First-principles data

BaIn2O4 in Pnma
functional: r2SCAN+rVV10
static dielectric constant: 13.7

zinc-blende ZnS in F-43m
functional: r2SCAN
static dielectric constant: 8.5
expt.: static permittivity 8.9 (300 K, oscillator fit to infrared reflectivity)

double perovskite LiLa2NbO6
functional: HSE06
static dielectric constant: 34.9

LuAM (Lu4Al2O9)
functional: r2SCAN0
static dielectric constant: 13.1

BiSbTeSe2 in R3m
functional: r2SCAN+rVV10
static dielectric constant: 78.1
expt.: BiSbTeSe2 (alloy, R-3m): static permittivity 200 (in the basal plane, Drude-Lorentz fit of far-infrared reflectivity)

CuTaO3 in C2/m
functional: HSE06
static dielectric constant: 11.7

CuPt-ordered GaAlAs2
functional: HSEsol
static dielectric constant: 11.4

chalcopyrite AgGaTe2
functional: r2SCAN
static dielectric constant: 12.3
expt.: static permittivity 14.5 (along c, 300 K)

Mg4CdTe5 in P3m1
functional: HSEsol
static dielectric constant: 7.8

CaRh2O4 in Pnma
functional: r2SCAN0
static dielectric constant: 10.4

SrFeSbO5 in Pbam
functional: r2SCAN+U, with HSE06's ε∞
static dielectric constant: 10.8

CdCN2 in R-3m
functional: r2SCAN
static dielectric constant: 11.0

beta-VTeO4
functional: r2SCAN, with HSE06's ε∞
static dielectric constant: 11.0

CeHf3O8 in P1
functional: r2SCAN
static dielectric constant: 28.1

K2Cd2Si2O7 in C222_1
functional: PBE0
static dielectric constant: 7.2

BaPd2S4 in P2_1/m
functional: r2SCANh
static dielectric constant: 13.2